{"formula": "Mg3P2", "sg": "P-3m1", "xc": "PET-OMAD-S (machine-learned potential)", "remark": "without LO-TO splitting", "highest phonon wavenumber at q = 0 (without LO–TO splitting) [cm^-1]": 337}
{"formula": "MnTe2", "sg": "Pa-3", "case": "+3% biaxial strain in the (110) plane, other dimensions held", "xc": "LAK", "calculated band gap [eV]": 0.00}
{"formula": "Sn2SSe", "case": "two-dimensional crystal", "xc": "WC", "min. optical phonon freq. at Γ (imag. as negative) [cm^-1]": -53.13}
{"formula": "Sr2InVO6", "sg": "Fm-3m", "xc": "PBE0", "calculated band gap [eV]": 3.84}
{"formula": "PbGeSiN4", "sg": "Pm", "xc": "PBE+D3(BJ)", "remark": "doubtful: it includes the strain energy of another functional's geometry", "E_f [eV per atom]": 0.07}
{"formula": "AgCuAsS3", "sg": "Cc", "xc": "MACE-MPA-0 (machine-learned potential)", "cell volume per atom [Å³ per atom]": 20.9}
{"formula": "H2CdO2", "case": "two-dimensional crystal, +1% equibiaxial in-plane strain", "xc": "PET-OMat-S (machine-learned potential)", "min. optical phonon freq. at Γ (imag. as negative) [cm^-1]": 201.8}
{"formula": "L12 PdFe3", "sg": "Pm-3m", "xc": "PBEsol", "net magnetization [μB per atom]": 2.11}
{"formula": "LiSi2N3", "sg": "Cmc21", "case": "+3.38% shear strain between [100] and [001]", "xc": "LDA", "calculated band gap [eV]": 4.93, "lab value": "unstrained LiSi2N3 (Cmc21): optical gap = 6.4 eV (the energy of exciton creation, at an unstated temperature, by diffuse reflectance)"}
{"formula": "AuBiH4", "sg": "Cmmm", "xc": "LDA", "remark": "doubtful: it includes the strain energy of another functional's geometry", "E_f [eV per atom]": 0.26}
{"formula": "SnMoS4", "case": "two-dimensional crystal, +1% equibiaxial in-plane strain", "xc": "PBEsol", "density of states within about 0.2 eV of the Fermi energy [states/eV per atom]": 0.408, "strain-induced change in total energy [meV/atom]": 2.386, "mean in-plane stress (σ_xx + σ_yy)/2 (negative in compression) [N/m]": 0.942}
{"formula": "Ba2AlNbO6", "sg": "P4/mmm", "xc": "MACE-MPA-0 (machine-learned potential)", "cell volume per atom [Å³ per atom]": 13.4}
{"formula": "Al2B4N5P", "sg": "Cm", "xc": "rev-vdW-DF2", "electron effective mass m* [m0]": 0.79}
{"formula": "WMo2N3", "sg": "P-3m1", "case": "(0001) in-plane biaxial strain of +3%", "xc": "PBEsol", "strain along the (0001) plane normal [%]": -1.746}
{"formula": "HfZrTi2O8", "sg": "P-4m2", "xc": "GW (G0W0@PBEsol)", "calculated band gap [eV]": 4.02}
{"formula": "In8P7As", "sg": "Fmm2", "xc": "PET-OMAD-S (machine-learned potential)", "remark": "without LO-TO splitting", "highest phonon wavenumber at q = 0 (without LO–TO splitting) [cm^-1]": 335}
{"formula": "zinc-blende CuCl", "sg": "F-43m", "xc": "GFN1-xTB (tight binding)", "hole effective mass (harmonic mean over directions) [m0]": 2.407, "lab value": "hole mass = 1.8 m_e (single crystal)"}
{"formula": "Mn4Ir7P6", "sg": "I4/mmm", "xc": "PBE", "maximum site-projected spin moment [Bohr magnetons]": 3.890}
{"formula": "matlockite-type BaFCl", "xc": "PBEsol", "min. optical phonon freq. at Γ (imag. as negative) [cm^-1]": 81.64}
{"formula": "ZrNb2MoN4", "sg": "P2/m", "xc": "WC", "density of states within about 0.2 eV of the Fermi energy [states/eV per atom]": 0.290}
{"formula": "Mn6InGaC2", "sg": "P4/mmm", "case": "(001) in-plane biaxial strain of -3%", "xc": "PBE", "cell volume per atom [Å³ per atom]": 11.2}
{"formula": "ScInN2", "sg": "R-3m", "xc": "PET-OMat-S (machine-learned potential)", "remark": "without LO-TO splitting", "highest phonon wavenumber at q = 0 (without LO–TO splitting) [cm^-1]": 545}
{"formula": "GeSi3O8", "sg": "Cmmm", "case": "(001) in-plane biaxial strain of +0.8%", "xc": "LDA", "electron effective mass m* [m0]": 0.48}
{"formula": "Sm2FeGe3", "sg": "P6/mmm", "xc": "PBE", "cell volume per atom [Å³ per atom]": 20.9}
{"formula": "Fe3Co5", "sg": "Pmm2", "case": "uniaxial [001] strain of -0.75%", "xc": "PBE", "length of lattice vector a [Å]": 2.841, "cell parameter along the b axis [Å]": 4.005, "unit-cell parameter c [Å]": 7.974, "calculated density [g/cm³]": 8.459, "average distance from each atom to its closest neighbor [Å]": 2.423, "shortest bond length from Fe to its first coordination sphere [Å]": 2.398}
{"formula": "Heusler AuCuZn2", "sg": "Fm-3m", "case": "uniaxial [111] strain of +1%", "xc": "PBE", "remark": "doubtful", "⟨ε_⊥⟩ [%]": -0.388}
{"formula": "SiTeH2", "sg": "P4/mmm", "xc": "rev-vdW-DF2", "remark": "without LO-TO splitting", "highest phonon wavenumber at q = 0 (without LO–TO splitting) [cm^-1]": 1153}
{"formula": "Pd3Al", "sg": "Pm-3m", "xc": "PET-OMat-S (machine-learned potential)", "cell volume per atom [Å³ per atom]": 14.9}
{"formula": "β-Cu2HgI4", "xc": "PET-OMAD-S (machine-learned potential)", "cell volume per atom [Å³ per atom]": 31.9, "lab value": "volume = 32.45 Å³/atom (diffraction)"}
{"formula": "hexagonal diamond Sn", "sg": "P6_3/mmc", "xc": "optB86b-vdW", "K_0 [GPa]": 40, "lab value": "Sn (I41/amd): bulk modulus = 52 GPa (polycrystal, annealed, commercial purity)"}
{"formula": "HfVTiO6", "sg": "P3m1", "xc": "LDA", "cell volume per atom [Å³ per atom]": 9.2}
{"formula": "MgZnO2", "sg": "Cmmm", "case": "started as Cmmm (form 1)", "xc": "PBE", "cell volume per atom [Å³ per atom]": 12.8}